Computed values

[r2SCAN] SrPdIn2 (Cmcm): volume per atom = 24.7 Å^3/atom
[r2SCAN] CsLiSe₂Zn (#119): volume per atom = 26.1 Å^3/atom
[r2SCAN] AuCa₂O₆Ta (#11): volume per atom = 13.1 Å^3/atom
[PBE0] AgAuF4 (I4/mcm): volume per atom = 15.8 Å^3/atom [experiment: volume 15.12 Å³/atom (diffraction)]
[r2SCAN] Cr₂MnSe₄ (#12): volume per atom = 20.5 Å^3/atom
[r2SCAN] Ca2Rh3Ga (R-3m): volume per atom = 17.7 Å^3/atom
[optB86b-vdW] GeRhSr₂ (#160): volume per atom = 32.1 Å^3/atom
[r2SCAN] scandium monosulphide (#194): volume per atom = 17.8 Å^3/atom [experiment: ScS (Fm-3m): volume 17.23 Å³/atom (diffraction)]
[r2SCAN+D4] Bi₂Rh (#2): volume per atom = 25.6 Å^3/atom [experiment: Bi2Rh (P21/c): volume 24.14 Å³/atom (diffraction)]
[r2SCAN+U] h-indium manganite (#185): volume per atom = 11.6 Å^3/atom
[vdW-DF-cx] ScTe₅ (#63): volume per atom = 32.2 Å^3/atom
[HSE06+D3] 2H-stannic sulfide: volume per atom = 21.8 Å^3/atom
[r2SCAN] FeTi₄Zn (#123): volume per atom = 15.1 Å^3/atom
[r2SCAN] Ir₂SiZr (#63): volume per atom = 15.5 Å^3/atom
[r2SCAN+rVV10] enargite-type copper(I) tetrathiophosphate: volume per atom = 16.9 Å^3/atom [experiment: volume 17.52 Å³/atom (diffraction)]
[r2SCAN+rVV10] Pb2MoO5 (C2/m): volume per atom = 16.9 Å^3/atom [experiment: volume 17.19 Å³/atom (293 K, diffraction)]
[r2SCAN] Co₃NW₃ (#227): volume per atom = 11.9 Å^3/atom
[r2SCAN+rVV10] NbNi₂Te₃ (#11): volume per atom = 22.8 Å^3/atom
[r2SCAN+rVV10] paraelectric strontium bismuth tantalum oxide (#139): volume per atom = 13.3 Å^3/atom [experiment: volume 13.85 Å³/atom (diffraction)]
[r2SCAN] Hf3Tc2Tl (P4/mmm): volume per atom = 18.9 Å^3/atom
[revTPSS] CoFe₆Si (#123): volume per atom = 10.8 Å^3/atom
[HSE06+D3] strontium nitride chloride (#166): volume per atom = 21.9 Å^3/atom [experiment: volume 22.81 Å³/atom (diffraction)]
[HSE06] BaDy2S4 (I41/amd): volume per atom = 27.8 Å^3/atom
[r2SCAN] CsHgTl₄ (#51): volume per atom = 35.2 Å^3/atom